{"formula": "CoFe3Mo4O16", "sg": "Cm", "xc": "r²SCAN+U", "volume [Å³/atom]": 14}
{"formula": "bcc antimony", "xc": "PBE", "volume [Å³/atom]": 27, "experimental value": "Sb (R-3m): volume 29.96 Å³/atom (4 K, diffraction)"}
{"formula": "SCl8", "sg": "P1", "xc": "rev-vdW-DF2", "calculated density [g/cm3]": 2.08}
{"formula": "Cs2NaVS4", "sg": "Fddd", "xc": "r²SCAN+rVV10", "enthalpy of formation [eV per atom]": -1.3}